First-principles data

Calculations on rock-salt ZrN [Fm-3m, #225] (uniaxially strained by -2.4% along [110]) with rev-vdW-DF2 yield a volume of 12.0 Å³/atom. When unstrained ZrN (Fm-3m) is measured, the volume is 11.99 Å³/atom (diffraction).

With r2SCAN+D3(BJ)-ATM, we obtain for PtSnS2Se2 [P2/m, #10] (remark: doubtful: it relaxed to a cell whose proportions differ from the given one's by over 8%) a volume of 22.9 Å³/atom.

Calculations on Mn4Sm3Si4 [Immm, #71] with PBE yield a volume of 17.8 Å³/atom.

Calculations on ScLaSrO4 [I4mm, #107] with PBE yield a volume of 14.9 Å³/atom.